Simulation summary

At the r²SCAN+D3(BJ) level, Sn2Pt2S7Se in Cm (+3% uniaxial strain along [100]) shows a lattice constant a of 13.57 Å, a b-axis lattice constant of 3.610 Å, a c of 12.47 Å, a theoretical density of 5.834 g/cc, a mean nearest-neighbour distance of 2.452 Å and a min. Pt–1NN distance of 2.387 Å.
At the DFT (PBEsol) level, Al8P4Sb3As in R3m shows a lattice constant a of 8.131 Å, a c of 20.00 Å, a theoretical density of 3.392 g/cc, a mean nearest-neighbour distance of 2.434 Å, a min. Al–1NN distance of 2.352 Å and a maximum distance from Al to its first-shell neighbors of 2.630 Å.
According to DFT (PBEsol), Ga3NPAs in P3m1 has a lattice constant a of 3.685 Å, a c of 9.128 Å, a theoretical density of 5.090 g/cc, a mean nearest-neighbour distance of 2.179 Å, a min. Ga–1NN distance of 1.952 Å and a maximum distance from Ga to its first-shell neighbors of 2.452 Å.
At the PBE+D3(BJ) level, SnSeTe in P3m1 (+1% biaxial strain in the (0001) plane) shows a lattice constant a of 4.161 Å, a c of 5.423 Å, a theoretical density of 6.643 g/cc, a mean nearest-neighbour distance of 2.904 Å, a min. Te–1NN distance of 2.978 Å and a maximum distance from Te to its first-shell neighbors of 3.190 Å.
According to DFT (PBE), the cobalt germanide CoGe2 in P-3m1 has a lattice constant a of 3.026 Å, a c of 5.612 Å, a theoretical density of 7.618 g/cc and a mean nearest-neighbour distance of 2.423 Å. Measurements on CoGe2 (face-centered orthorhombic) find a density of 7.5 g/cm³.
According to r2SCAN meta-GGA, the strontium copper oxide SrCu2O2 in I41/amd has a lattice constant a of 5.458 Å, a c of 9.843 Å, a theoretical density of 5.590 g/cc, a mean nearest-neighbour distance of 1.964 Å, a min. O–1NN distance of 1.841 Å and a maximum distance from O to its first-shell neighbors of 1.841 Å. Measurements on SrCu2O2 (I41/amd) find a = 5.48, c = 9.82 Å and a density of 5.54 g/cm³ (single crystal, X-ray density, X-ray diffraction).
At the DFT (PBE) level, the holmium chromium nickel carbide Ho3Cr6NiC2 in Ama2 shows a lattice constant a of 14.51 Å, a b-axis lattice constant of 9.607 Å and a c of 5.002 Å.
According to r2SCAN meta-GGA, Cd2STe in P3m1 (P3m1 order with 25% unlike pairs) has a lattice constant a of 4.402 Å, a c of 14.36 Å, a theoretical density of 5.300 g/cc and a mean nearest-neighbour distance of 2.645 Å.
At the DFT (PBEsol) level, Al2AsSb in P-4m2 (+1% biaxial strain in the (001) plane) shows a lattice constant a of 4.227 Å, a c of 5.859 Å, a theoretical density of 3.976 g/cc, a mean nearest-neighbour distance of 2.542 Å, a min. Sb–1NN distance of 2.635 Å and a maximum distance from Sb to its first-shell neighbors of 2.635 Å.
At the DFT (PBEsol) level, a two-dimensional crystal of VSeTe shows a lattice constant a of 3.408 Å, a mean nearest-neighbour distance of 2.540 Å, a separation of the outermost nuclei along the surface normal of 3.321 Å, a min. V–1NN distance of 2.462 Å and a maximum distance from V to its first-shell neighbors of 2.695 Å.
According to r2SCAN meta-GGA, alpha-Bi2O3 in P21/c (+1.5% biaxial strain in the (010) plane) has a lattice constant a of 5.969 Å, a b-axis lattice constant of 8.053 Å, a c of 7.610 Å, a theoretical density of 9.177 g/cc, a mean nearest-neighbour distance of 2.157 Å and a min. O–1NN distance of 2.135 Å. In experiments on Bi2O3 (monoclinic alpha, P21/c), a = 5.849, b = 8.166, c = 7.51 Å (P21/c setting, on the paper's own axes). In experiments on unstrained Bi2O3 (bismite, P21/c), the density is 9200 kg/m³, or 9.2 g/cm³ (298 K).
According to DFT (PBE), a two-dimensional crystal of GeSb2Te4 has a lattice constant a of 4.286 Å, a mean nearest-neighbour distance of 3.004 Å and a separation of the outermost nuclei along the surface normal of 10.86 Å.
At the DFT (PBEsol) level, the strontium silicide Sr5Si3 in I4/mcm shows a lattice constant a of 7.973 Å, a c of 15.65 Å, a theoretical density of 3.488 g/cc, a mean nearest-neighbour distance of 3.058 Å, a min. Si–1NN distance of 2.436 Å and a maximum distance from Si to its first-shell neighbors of 3.382 Å. Experimentally, it has a = 8.089, c = 15.733 Å (298 K, diffraction).
According to DFT (PBEsol), the cobalt nickel silicide CoNi2Si6 in P-3m1 (+2.4% uniaxial strain along [0001]) has a lattice constant a of 3.762 Å, a c of 9.461 Å, a theoretical density of 4.938 g/cc, a mean nearest-neighbour distance of 2.303 Å, a min. Co–1NN distance of 2.294 Å and a maximum distance from Co to its first-shell neighbors of 2.301 Å.
At the PBE+U level, Gd2MnIn2Ga6 intermetallic in P4/mmm shows a lattice constant a of 4.487 Å and a c of 11.23 Å.
At the DFT (PBE) level, the cobalt nickel silicide Co2NiSi6 in I4/mmm (-0.8% biaxial strain in the (110) plane) shows a lattice constant a of 3.812 Å, a c of 16.02 Å, a theoretical density of 4.924 g/cc, a mean nearest-neighbour distance of 2.314 Å, a min. Co–1NN distance of 2.302 Å and a maximum distance from Co to its first-shell neighbors of 2.335 Å.